formula	symmetry	case	functional	remark	result	measured
antiperovskite Co4N	-	-	DFT-r2SCAN	-	refractive index at 589 nm 2.472; refractive index at 193 nm 1.844; extinction coefficient at 193 nm 1.867	-
Cu1 In1 O6 Si2	R3, rhombohedral	-	TM	doubtful	hole mass (harmonic mean over directions) 4.348 m_e	-
Nb1 Pt2 Se4 Te2	Cm, monoclinic	+1% [010] uniaxial strain, lateral dimensions fixed	r2SCAN+rVV10	-	density of states within about 0.2 eV of the Fermi level 0.470 states/eV per atom; energy relative to the unstrained cell 0.866 meV/atom; uniaxial stress, positive in tension 1.219 GPa	-
As4 La3 P2 Y3	C2, monoclinic	-	v2-sregTM	-	density of states within about 0.4 eV of the Fermi level 0.118 states/eV per atom	-
CsCl-type CoSi	-	+0.8% axial strain in the [001] direction	DFT-PBEsol	-	volume 10 Å³/atom	-
gold silicide (Au6Si)	P4/mmm, tetragonal	-	PET-OMat-S (machine-learned potential)	-	lowest optical phonon at the zone centre (negative if imaginary) 42.81 cm⁻¹	-
intermetallic Nb2TaAl	P4/mmm, tetragonal	-	WC	-	lowest optical phonon at the zone centre (negative if imaginary) 146.0 cm⁻¹	-
barium iron oxide (Ba3Fe2O5)	Immm, orthorhombic	-	DFT-r2SCAN	-	net moment 0.8 μB/atom	-
zirconium platinum nickel germanide (Zr3Pt2NiGe3)	P3m1, trigonal	-	DFT-PBEsol	-	volume 18 Å³/atom	-
Hg4 Pb1 S3 Te2	I4/mmm, tetragonal	-	MACE-MPA-0 (machine-learned potential)	-	energy of formation -0.1 eV/atom	-
S7 Se1 Sn3 Ti1	R3m, rhombohedral	-	DFT-PBEsol	-	mean electron mass 0.63 m_e	-
zinc oxide (ZnO)	P3m1, trigonal	-1.2% axial strain in the [11-20] direction	DD-RSH-CAM	-	calculated smallest direct gap 3.227 eV; median energy of the optical transitions 11.36 eV	unstrained ZnO (wurtzite, P63mc): band gap 3.35 eV (300 K, direct)
Cd1 Hg2 S2 Se1	R3m, rhombohedral	(0001) plane strained biaxially by -1.5%	PET-OMAD-S (machine-learned potential)	-	energy relative to the unstrained cell 3.223 meV/atom; mean in-plane stress, positive in tension -1.317 GPa	-
intermetallic Pd4Ag2ZnGa	P4/mmm, tetragonal	with the lattice vectors of Pd4Ag2ZnHg	PET-MAD-S 1.6 (machine-learned potential)	-	shear modulus (Hill average) 35.88 GPa; Young's modulus (Hill average) 94.92 GPa; elastic constant C11 130.7 GPa; elastic constant C12 63.22 GPa; elastic constant C13 75.63 GPa; elastic constant C33 113.5 GPa	-
gallium scandium nitride (Ga5ScN6)	Pmm2, orthorhombic	with the lattice vectors of Ga5AlN6	PET-OMat-S (machine-learned potential)	-	bulk modulus 201 GPa	-
intermetallic Ta2Cd	I4/mmm, tetragonal	-	AM05	-	volume 18 Å³/atom	-
AgGaS2	R-3m	-	DFT-HSE06	-	calculated band gap 1.8 eV	AgGaS2 (I-42d): band gap 2.7 eV (77 K, photoluminescence excitation)
β-SnS	Cmcm, orthorhombic	-1.6% axial strain in the [010] direction	DFT (LDA)	-	calculated smallest direct gap 0.528 eV	unstrained SnS (orthorhombic puckered-layer (Pmcn), Pnma): smallest direct gap 1.28 eV (300 K, polarized reflection/transmission)
calcium silver bismuth telluride (Ca2AgBiTe4)	P2/m, monoclinic	-	DFT (LDA)	doubtful	mean electron mass 0.18 m_e	-
bismuth fluoride (BiF3)	Cmcm, orthorhombic	-	HSEsol	-	calculated smallest direct gap 6.276 eV; median energy of the optical transitions 9.484 eV	-
intermetallic BaPdGa	P21/c, monoclinic	-	SevenNet-0 (machine-learned potential)	-	lowest optical phonon at the zone centre (negative if imaginary) 43.34 cm⁻¹	-
yttrium titanium nitride (YTi3N4)	P63/mmc, hexagonal	-	PET-OMAD-S (machine-learned potential)	-	shear modulus (Hill average) 144.4 GPa; Young's modulus (Hill average) 358.9 GPa; elastic constant C11 405.9 GPa; elastic constant C12 136.7 GPa; elastic constant C13 151.8 GPa; elastic constant C33 401.2 GPa	-
SnSi7C3Ge5	R3m	-	r2SCAN+SOC	-	density of states within about 0.4 eV of the Fermi level 0.087 states/eV per atom	-
lanthanum tin oxide (La6Sn3O2)	I4/mmm, tetragonal	(001) plane strained biaxially by +2.4%	DFT-r2SCAN	-	density of states within about 0.4 eV of the Fermi level 0.508 states/eV per atom; energy relative to the unstrained cell 11.81 meV/atom; mean in-plane stress, positive in tension 2.627 GPa	-
intermetallic IrCoZn6	Pmm2, orthorhombic	-	r2SCAN+rVV10	-	density of states within about 0.2 eV of the Fermi level 0.427 states/eV per atom	-
Si5GeN8	Cc	-	SevenNet-l3i5+D3(BJ) (machine-learned potential)	-	volume 11 Å³/atom	-
infinite-layer SrCuO2	P4/mmm, tetragonal	pressure: 2 GPa	DFT-HSE06	-	calculated band gap 0.0 eV	SrCuO2 (Cmcm) at ambient pressure: band gap 1.42 eV (single crystal, 300 K, polarized absorption)
CaSbS3	R-3	-	TASK	-	calculated band gap 2.3 eV	-
Al1 As5 B2 Ga2	Imm2, orthorhombic	-	TASK	-	mean electron mass 0.32 m_e	-
Al2 Co2 Fe1 Ru1 Ti2	P-4m2, tetragonal	-	SevenNet-l3i5 (machine-learned potential)	-	volume 13 Å³/atom	-
Ag1 Hg1 O2 P1 S2	C2, monoclinic	-	GW (G0W0 from r2SCAN)	-	calculated smallest direct gap 3.454 eV	-
intermetallic Pd12AuSn3	P4/mmm, tetragonal	+1% axial strain in the [001] direction	SOGGA	-	volume 15 Å³/atom	-